DFT results

Task: estimate the PBE+D3 result for CdZn$_3$O$_4$ in Cm (biaxially strained by -1% in the (100) plane).
Answer: electron effective mass 0.08 m₀

Task: estimate the AM05 result for CuPtMn$_2$ in F$\bar{4}$3m (remark: not the ground state).
Answer: calculated E$_{gap}$ 0.00 eV

Task: estimate the rev-vdW-DF2 result for Pb$_4$SSe$_2$Te in Pmm2 (biaxially strained by -4.5% in the (001) plane).
Answer: strain energy per atom 40.97 meV per atom and mean in-plane stress σ$_∥$ (positive = tensile) -3.906 GPa

Q: What does PBEsol give for CoPt$_2$NiAl$_4$ in I4mm ((001) biaxial strain, ε$_∥$ = +2%, ε$_⊥$ = 0) (remark: doubtful)?
A: The strain energy per atom is 11.20 meV per atom.

Task: estimate the SevenNet-l3i5 (machine-learned potential) result for GeSi$_3$ in P3m1 (at p = 1 GPa).
Answer: lowest q = 0 optical phonon frequency ν$_{opt}$ (minus sign if imaginary) 106.8 cm^-1

Q: What does PET-OMAD-S+D3(BJ) (machine-learned potential) give for InGa7Se4S4 in Cm (remark: without LO-TO splitting)?
A: The top zone-centre optical mode is 341 cm^-1.

Q: What does PBEsol give for Na$_2$PO$_8$Cl in P3 (under uniaxial strain of +1.5% in the [0001] direction)?
A: The strain energy per atom is 0.165 meV per atom and the σ (uniaxial, tension positive) is 0.131 GPa.

Q: What does PBEsol give for kappa-carbide Fe$_3$AlC?
A: The electronic DOS in a window of about ±0.2 eV centered on the Fermi energy is 0.965 states/eV per atom, the spin polarisation of the electronic states near the Fermi level is -57.37 % and the max. atomic spin moment m$_s$ is 1.057 μ_B.

Q: What does PBEsol give for PtCu$_2$Al in C2/m (remark: doubtful: it includes the strain energy of another functional's geometry)?
A: The E$_f$ is -0.41 eV per atom.

Q: What does PW91 give for SnSiC$_2$ in P3m1?
A: The electron effective mass is 0.40 m₀.

Task: estimate the PBE result for NaMgBO$_3$ in C2/c (under uniaxial strain of -0.5% in the [100] direction).
Answer: electron effective mass 0.46 m₀

Q: What does LDA give for PbTiO$_3$ in Amm2 (at the lattice parameters of PbZrO$_3$)?
A: The calculated minimum vertical band gap is 2.776 eV.

Task: estimate the r2SCAN result for fresnoite (Ba$_2$TiSi$_2$O$_8$) (biaxially strained by +4.5% in the (001) plane).
Answer: a 8.936 Å, unit cell dimension c 4.983 Å, volumetric mass density 4.229 g cm⁻³, average distance from each atom to its closest neighbor 1.810 Å, shortest center-to-vertex distance in the Ti coordination polyhedron 1.681 Å and longest Ti–X distance (X = first-shell neighbor) 1.681 Å
Experimentally, unstrained Ba2TiSi2O8 (P4bm) has a = 8.518, c = 5.211 Å (diffraction). Experimentally, unstrained Ba2TiSi2O8 (fresnoite, P4bm) has a density of 4.45 g/cm³ (single crystal).

Task: estimate the r2SCAN+rVV10 result for WReS$_4$ in P2$_1$/m (at p = 6 GPa).
Answer: electronic DOS in a window of about ±0.4 eV centered on the Fermi energy 0.258 states/eV per atom

Q: What does PBE+D3(BJ) give for Hf$_2$SSe$_2$Te in P3m1?
A: The volume is 24.6 A^3/atom.

Q: What does PBE give for Ru$_2$PtNi in P4mm (biaxially strained by +1.2% in the (001) plane)?
A: The strain perpendicular to the (001) plane is -1.294 %.

Task: estimate the PBEsol result for CoPt$_2$NiSi$_4$ in Pm.
Answer: shortest center-to-vertex distance in the Pt coordination polyhedron 2.366 Å and longest Pt–X distance (X = first-shell neighbor) 2.806 Å

Task: estimate the PBE result for BaTi$_2$SnO$_6$ in Fm$\bar{3}$m (at the lattice parameters of PbTi$_2$SnO$_6$).
Answer: electron effective mass 0.60 m₀

Q: What does PBEsol give for a nanosheet of NbWReS$_6$ (remark: doubtful: it includes the strain energy of another functional's geometry)?
A: The E$_f$ is -0.94 eV per atom.

Q: What does PBE+U give for Gd$_2$Pd$_7$P$_4$ in Pmn2$_1$?
A: The max. atomic spin moment m$_s$ is 6.900 μ_B.

Task: estimate the optB88-vdW result for HfTiO$_4$ in P$\bar{4}$m2 (at the lattice parameters of HfZrO$_4$) (remark: without LO-TO splitting).
Answer: top zone-centre optical mode 612 cm^-1

Q: What does LDA give for NbSnS$_2$Se$_2$ in Cm?
A: The electronic DOS in a window of about ±0.2 eV centered on the Fermi energy is 0.361 states/eV per atom.

Q: What does SevenNet-l3i5+D3(BJ) (machine-learned potential) give for cubic perovskite MgTiO$_3$ (remark: without LO-TO splitting)?
A: The top zone-centre optical mode is 639 cm^-1.
In experiments on MgTiO3 (R-3), the highest zone-centre phonon is 714 cm⁻¹ (powder, 293 K, Raman spectroscopy).

Task: estimate the PBEsol result for Sc$_2$In$_2$GaN$_5$ in R3m ((0001) biaxial strain, ε$_∥$ = +1%, ε$_⊥$ = 0) (remark: doubtful).
Answer: directionally averaged hole effective mass (harmonic mean) 0.455 m₀

Task: estimate the PBEsol result for AgCuCoSn in F-43m.
Answer: electronic DOS in a window of about ±0.2 eV centered on the Fermi energy 0.686 states/eV per atom, average electron speed at the Fermi level 4.569 10⁵ m/s, spin polarisation of the electronic states near the Fermi level -31.53 % and max. atomic spin moment m$_s$ 0.636 μ_B

Task: estimate the PBE+D3 result for SbAlPAs in P3m1.
Answer: volume 27.2 A^3/atom

Q: What does MACE-MPA-0 (machine-learned potential) give for Li$_3$Al$_2$ in R$\bar{3}$m ((11$\bar{2}$0) biaxial strain, ε$_∥$ = +3.6%, ε$_⊥$ = 0)?
A: The strain energy per atom is 12.62 meV per atom and the mean in-plane stress σ$_∥$ (positive = tensile) is 3.188 GPa.

Q: What does PET-OMat-S (machine-learned potential) give for Ge$_5$C$_3$ in P3m1?
A: The lowest q = 0 optical phonon frequency ν$_{opt}$ (minus sign if imaginary) is 42.71 cm^-1.

Q: What does MACE-MPA-0 (machine-learned potential) give for GaAl$_4$Sb$_5$ in Cm (remark: without LO-TO splitting)?
A: The top zone-centre optical mode is 283 cm^-1.

Task: estimate the PET-OMat-S (machine-learned potential) result for paraelectric hexagonal YMnO$_3$ (biaxially strained by -1% in the (10$\bar{1}$0) plane).
Answer: volume 12.8 A^3/atom
In experiments on unstrained YMnO3 (P63cm), the volume is 12.41 Å³/atom (293 K, diffraction).

Task: estimate the PBE result for hexagonal diamond Si in P6$_3$/mmc (uniaxially strained by +2.4% along [1$\bar{1}$00], zero transverse strain) (remark: without LO-TO splitting).
Answer: top zone-centre optical mode 490 cm^-1
In experiments on unstrained Si (4-layer polytype, P63/mmc), the highest zone-centre phonon is 516 cm⁻¹ (powder, Raman at room temperature).

Q: What does PBEsol give for hexagonal PtSn (under uniaxial strain of -0.5% in the [0001] direction)?
A: The volume is 20.0 A^3/atom.
When unstrained PtSn (P63/mmc) is measured, the volume is 19.91 Å³/atom (diffraction).